Computed values

| compound | space group | system | functional | cell volume per atom [Å³/atom] | lab value |
|---|---|---|---|---|---|
| ordered Ge0.25Si0.75O2 | C2/m | - | LDA | 8 | - |
| Hf2Al | I4/mmm | - | r2SCAN | 20 | - |
| MgTaCu2 | P4/mmm | - | mBEEF | 15 | - |
| Sc4InYN6 | C2/m | - | r2SCAN | 12 | - |
| NaFeI4 | I-4 | - | r2SCAN | 46 | - |
| Sr2CaAl | P4mm | - | r2SCAN | 40 | - |
| Ca2OTe | P4/nmm | - | r2SCAN | 23 | - |
| In6AlP7 | R3m | - | GFN1-xTB (tight binding) | 26 | - |
| Ru2Al3 | I4/mmm | -1.5% biaxial strain in the (110) plane | revTPSS | 13 | - |
| Al4CN2O | I-42m | at 9 GPa | PET-OMAD-S (machine-learned potential) | 10 | - |
| Nb2Ni3Pt | C2 | - | r2SCAN | 14 | - |
| rutile-type RuO2 | - | -2.25% biaxial strain in the (001) plane | GFN1-xTB (tight binding) | 10 | unstrained RuO2 (P42/mnm): volume = 10.45 Å³/atom (diffraction) |